| Compound | Space group | Case | observed | Method | Remark | Result |
|---|---|---|---|---|---|---|
| P4SbY5 | Immm | - | - | r²SCAN | - | lattice constant a 4.070 Å; lattice constant b 5.818 Å; lattice constant c 20.52 Å; density 4.716 g/cm³; mean distance to the nearest neighbour 2.843 Å |
| MgO3V | Cmcm | +1.6% isotropic strain within the (100) plane | - | HSE06 | without LO-TO splitting | highest zone-center phonon frequency 997 cm⁻¹ |
| AgSe3SrY | Cmcm | - | - | r2SCAN+D3(BJ)-ATM | - | hole mass (harmonic mean over directions) 0.473 m_e |
| Al4As3In2P3 | P3m1 | - | - | HSE06 | - | calculated smallest direct gap 1.700 eV; hole mass (harmonic mean over directions) 0.269 m_e |
| Ca2Co4B4ON | Cmmm | +1.2% uniaxial strain along [100] | - | TASK | - | density of states within about 0.4 eV of the Fermi level 0.475 states/eV per atom |
| I2Rb | I4/mmm | - | - | B1WC | - | calculated smallest direct gap 2.661 eV |
| AgAs2LiSr2 | P-6m2 | - | - | r2SCAN+D4 | - | mean electron effective mass 0.07 electron masses |
| S3Se5Sn3Ti | P3m1 | - | - | HSE06 | - | calculated smallest direct gap 1.113 eV |
| NiPt | R-3m | +2.25% isotropic strain within the (10-10) plane | - | HSE06 | - | volume 14.0 Å³ per atom |
| CaN6 | Fddd | - | - | r²SCAN | without LO-TO splitting | highest zone-center phonon frequency 2190 cm⁻¹ |
| C6PbSi5 | P-4m2 | - | - | LDA | - | mean electron effective mass 0.34 electron masses |
| PtF3 | R-3c | - | - | GGA-PBEsol | - | lowest optical phonon at the zone centre (negative if imaginary) 101.0 cm⁻¹ |
| AgCuO | Cmcm | - | - | BEEF-vdW | - | volume 14.9 Å³ per atom |
| Li3YAs2 | P-3m1 | - | - | r²SCAN | - | mean electron effective mass 0.33 electron masses |
| barium fluorosilicate | R-3m | +1% axial strain in the [0001] direction | - | PET-MAD-S 1.6 (machine-learned potential) | - | lowest optical phonon at the zone centre (negative if imaginary) -43.94 cm⁻¹ |
| As4GeMg2Si | I-42m | - | - | HSE06 | - | formation energy -0.30 eV per atom |
| Ba2OP2Sr2 | I4/mmm | -1% isotropic strain within the (001) plane | - | HSE06 | - | calculated band gap 1.23 eV |
| Ba2Ca2OP2 | I4/mmm | - | - | r²SCAN | - | hole mass (harmonic mean over directions) 0.337 m_e |
| Br4Cs2I2Te | C2/m | - | - | optB86b-vdW | doubtful: it includes the strain energy of another functional's geometry | formation energy -1.33 eV per atom |
| Cu2O2Sr | I41/amd | +1% axial strain in the [001] direction | unstrained Cu2O2Sr (I41/amd): band gap = 3.34 eV (polycrystal, spectroscopic ellipsometry) | r²SCAN | - | calculated smallest direct gap 2.094 eV |
| Al2Co2Ge | P-3m1 | - | - | r²SCAN | - | formation energy -0.32 eV per atom |
| ε-zirconium dihydride | - | - | bulk modulus = 125 GPa | GGA-PBEsol | - | bulk modulus 141 GPa |
| TaGa | Cmcm | - | - | LDA | - | volume 15.7 Å³ per atom |
| monoclinic wolframite-type copper(II) tungstate | P2/c | +3% isotropic strain within the (010) plane | - | HSE06 | not the ground state; doubtful: two programs disagree under PBEsol | strain normal to the (010) plane -2.248 % |